ordered PbS₀.₇₅Se₀.₁₂₅Te₀.₁₂₅ [R3̄m], uniaxial [0001] strain of -1.5% / WC / atomic volume 27.3 Å^3/atom
GeTe [F4̄3m] / GGA-PBE / atomic volume 38.5 Å^3/atom; vs lab value: GeTe (Fm-3m): volume = 26.81 Å³/atom (diffraction)
ordered In₀.₁₂₅Ga₀.₆₂₅Al₀.₂₅N [P4̄2m] / GGA-PBEsol / atomic volume 11.6 Å^3/atom
SnPtSe4 [P-3m1] / r²SCAN+D3(BJ) / atomic volume 23.7 Å^3/atom
TiTaCo6 [P4/mmm], +3.6% uniaxial strain along [100] / RPBE / atomic volume 12.2 Å^3/atom
CdHgSTe [P3m1] / GGA-PBEsol / atomic volume 29.7 Å^3/atom
CoGeTe2 [C2/m] / LDA / atomic volume 20.0 Å^3/atom
Ti₂N₂O [Cmc2₁], uniaxial [100] strain of -1% / GGA-PBEsol / atomic volume 16.2 Å^3/atom
CaSnZr₂S₆ [P4/mmm] / GGA-PBE / atomic volume 24.7 Å^3/atom
ordered Hf₀.₈Zr₀.₂N [I4/m] / PET-OMAD-S (machine-learned potential) / atomic volume 11.4 Å^3/atom
Sr₂TiSnO₆ [Pmm2] / GGA-PBE / atomic volume 13.1 Å^3/atom
ordered In₀.₇₅Al₀.₂₅N [R3m] / GGA-PBEsol / atomic volume 14.2 Å^3/atom
Ga2B2N3As [Pmm2] / PBE+D3(BJ) / atomic volume 11.5 Å^3/atom
t-ZrO₂ / GGA-PBE / atomic volume 11.5 Å^3/atom; vs lab value: volume = 11.13 Å³/atom (diffraction)
CaTiO₃ [P4mm] / rigid-ion Morse (force field) (remark: doubtful) / atomic volume 11.4 Å^3/atom; vs lab value: CaTiO3 (Pnma): volume = 11.18 Å³/atom (diffraction)
cubic perovskite BaTiO₃, (111) biaxial strain, ε = +1% / MACE-MPA-0+D3(BJ) (machine-learned potential) / atomic volume 13.0 Å^3/atom; vs lab value: unstrained BaTiO3 (Pm-3m): volume = 12.86 Å³/atom (diffraction)